{"formula": "TiSeTe", "sg": "P3m1", "xc": "PBE+D3(BJ)", "ρ_calc [g cm⁻³]": 6.118, "average nearest-neighbor distance [Å]": 2.607, "lattice parameter a [Å]": 3.579, "unit-cell edge length c [Å]": 6.227, "average nearest-neighbor distance at the 6-coordinate Ti site [Å]": 2.648, "experiment": "TiSeTe (CdI2 type, P-3m1): density 5.79 g/cm³ (X-ray diffraction)"}
{"formula": "Ba₂SnTiO₆", "sg": "P4mm", "xc": "HSE", "calculated lowest direct bandgap [eV]": 4.349}
{"formula": "AuAgGa₄", "sg": "Pmn2₁", "case": "-0.8% biaxial strain in the (010) plane", "xc": "GGA-PBEsol", "lattice parameter a [Å]": 3.537, "unit-cell parameter b [Å]": 7.071, "unit-cell edge length c [Å]": 8.379, "ρ_calc [g cm⁻³]": 9.251, "average nearest-neighbor distance [Å]": 2.635, "shortest Au–neighbor distance in the first coordination shell [Å]": 2.563}
{"formula": "Si₅C₄Ge", "sg": "Imm2", "case": "-2.25% biaxial strain in the (001) plane, other dimensions held", "xc": "r²SCAN", "near-Fermi-level density of states (DOS, window half-width ≈ 0.2 eV) [states/eV per atom]": 0.082, "mean in-plane stress σ_∥ (positive = tensile) [GPa]": -10.53}
{"formula": "SnSeTe", "case": "two-dimensional crystal", "xc": "GGA-PBE", "remark": "doubtful", "work function φ [eV]": 5.02}
{"formula": "GeBi₂Te₄", "case": "two-dimensional crystal", "xc": "GGA-PBEsol", "calculated lowest direct bandgap [eV]": 1.157}
{"formula": "SFMO (Sr₂FeMoO₆)", "sg": "Fm3̄m", "case": "at 4.5 GPa", "xc": "GGA-PBE", "net spin moment [μB/atom]": 0.40, "experiment": "Sr2FeMoO6 (tetragonal double perovskite, I4/m) at ambient pressure: saturation moment per atom 0.36 μB (reduced by Fe/Mo antisite defects)"}
{"formula": "β-silver telluride", "sg": "P2₁/c", "case": "+3% biaxial strain in the (001) plane", "xc": "GGA-PBE", "remark": "doubtful", "near-Fermi-level density of states (DOS, window half-width ≈ 0.4 eV) [states/eV per atom]": 0.070}
{"formula": "AlB₇N₆P₂", "sg": "Pm", "xc": "DFT-LDA", "remark": "doubtful: it includes the strain energy of another functional's geometry", "formation energy [eV per atom]": -0.81}
{"formula": "GeO2", "sg": "Cc", "case": "-1.5% biaxial strain in the (001) plane", "xc": "GGA-PBE", "mean atomic volume [Å³/atom]": 16.5, "experiment": "unstrained GeO2 (P42/mnm): volume 9.23 Å³/atom (diffraction)"}
{"formula": "strontium peroxide (SrO₂)", "sg": "I4/mmm", "xc": "DFT-LDA", "hole conductivity effective mass (directional harmonic mean) [m_0]": 2.301}
{"formula": "half-Heusler NiZnSb", "case": "on the lattice of NiMnSb", "xc": "GGA-PBE", "near-Fermi-level density of states (DOS, window half-width ≈ 0.2 eV) [states/eV per atom]": 0.358, "mean Fermi velocity ⟨v_F⟩ [10⁵ m/s]": 8.801, "max. atomic spin moment m_s [μB]": 0.000}